Within HSE03, a neutral sulfur-on-selenium antisite defect (site 2 of 2) in ordered CdS0.2Se0.8 (space group No. 44) (30 atoms/cell) is found to have a computed largest energy gap near the Fermi level of 1.406 eV and a computed occupied-unoccupied gap of 1.406 eV.

the (0 1 0) TiSi surface (space group No. 65) (film thickness 6.2 Å) was studied in PBEsol, where its electronic DOS in a window of about ±0.2 eV centered on the Fermi energy equals 0.780 states/eV per atom.

CdHg3SeTe3 (space group No. 25) was studied in PBEsol, where its lattice constant a equals 4.544 angstrom, its b lattice parameter equals 4.547 angstrom and its lattice constant c equals 12.76 angstrom.

A neutral rhodium vacancy in IrRhAl4 (space group No. 139) (24 atoms/cell) was studied in LDA, where its electronic DOS in a window of about ±0.4 eV centered on the Fermi energy equals 0.400 states/eV per atom.

Within PBE, the (100) surface of Zr2N (space group P42/mnm) (10.7 Å film) is found to have a work function Φ of 2.52 eV.

Within PBE, fcc Ni is found to have a mean atomic volume of 10.9 Å^3/atom. As measured, it has a volume of 10.94 Å³/atom (293 K, diffraction).

Within PBEsol+D3(BJ), a tellurium dopant on an arsenic site (site 3 of 7) in In3Ga2Al2As7 (space group No. 160) (with 4.76% tellurium) is found to have a computed occupied-unoccupied gap of 0.000 eV.

Within PBEsol, the (1 0 0) CoFe surface (space group No. 65) (film thickness 4.2 Å) is found to have a work function Φ of 4.06 eV.

Within PBEsol, a silver dopant on a nickel site in CrB-type NiB (substituted fraction x = 1/12) is found to have an electronic DOS in a window of about ±0.4 eV centered on the Fermi energy of 0.337 states/eV per atom.

Ta4SiC3 (space group No. 221) was studied in PBE, where its ΔEf equals -0.13 eV per atom.

Within PBEsol, the (010) surface of Ge2STe (space group Cm) (4.0 Å film) (remark: doubtful: it includes the strain energy of another functional's geometry) is found to have a surface energy σ of 0.28 J/m^2.

the (1 0 0) Ti2CN surface (space group No. 59) (film thickness 9.0 Å) was studied in optB88-vdW, where its electronic DOS in a window of about ±0.2 eV centered on the Fermi energy equals 0.433 states/eV per atom.